Computed values

| Compound | Symmetry | Functional | Cell volume per atom [Å3/atom] | experiment |
|---|---|---|---|---|
| Hf4GeC3 | P6_3/mmc, No. 194 | DFT-r2SCAN | 14.2 | - |
| titanium cobalt germanide (TiCoGe) | P-62m, No. 189 | DFT-r2SCAN | 13.7 | - |
| NiTi2O10P2 | P2_1/c, No. 14 | r²SCAN+U | 11.5 | - |
| TiNiAl intermetallic | Amm2, No. 38 | DFT-r2SCAN | 13.8 | - |
| YPt7Sb2 | I4/mmm | DFT-r2SCAN | 18.5 | - |
| lanthanum silicide (LaSi3) | P6_3/mmc, No. 194 | DFT-r2SCAN | 19.8 | - |
| silver magnesium sulfide (AgMg5S6) | C2/m, No. 12 | DFT-r2SCAN | 17.9 | - |
| Y3BC3 | Cmcm | DFT-r2SCAN | 15.2 | - |
| sodium manganese molybdenum fluoride (NaMn2MoF8) | Cmmm, No. 65 | r²SCAN+U | 13.6 | - |
| Sc6SbAs2Se3 | C2/m, No. 12 | DFT-r2SCAN | 21.3 | - |
| La3Ti2N6 | I4/mmm | DFT-r2SCAN | 14.6 | - |
| Sc5Re24 | I-43m | DFT-r2SCAN | 15.7 | volume = 15.49 Å³/atom (diffraction) |
| CaAgGa6 intermetallic | P4/mmm, No. 123 | DFT-r2SCAN | 19.7 | - |
| Nb4GeC2N | P-6m2, No. 187 | DFT-r2SCAN | 12.8 | - |
| CaIn3 intermetallic | I4/mmm, No. 139 | DFT-r2SCAN | 26.2 | - |
| strontium copper gallium germanide (Sr2Cu3Ga4Ge) | P-4m2, No. 115 | DFT-r2SCAN | 19.1 | - |
| La3Mg7Sn4 | C2/m | DFT-r2SCAN | 26.3 | - |
| iron chromium vanadium oxide (FeCrV4O12) | C2, No. 5 | r²SCAN+U | 13.1 | - |
| K2MgZn2Se4 | C2/m | r²SCAN+rVV10 | 24.6 | - |
| barium yttrium tin oxide (Ba3YSn2O9) | P-3m1, No. 164 | DFT-r2SCAN | 15.1 | - |
| Y3Mg3PdPt2 intermetallic | P-62m, No. 189 | DFT-r2SCAN | 21.3 | - |
| Ba3Zn9Al2 intermetallic | Immm, No. 71 | DFT-r2SCAN | 22.9 | - |
| Rb3SbCl6 | P21/c | r²SCAN+rVV10 | 33.2 | - |
| calcium actinium indium nitride (CaAc2InN) | P4/mmm, No. 123 | r²SCAN+rVV10 | 28.3 | - |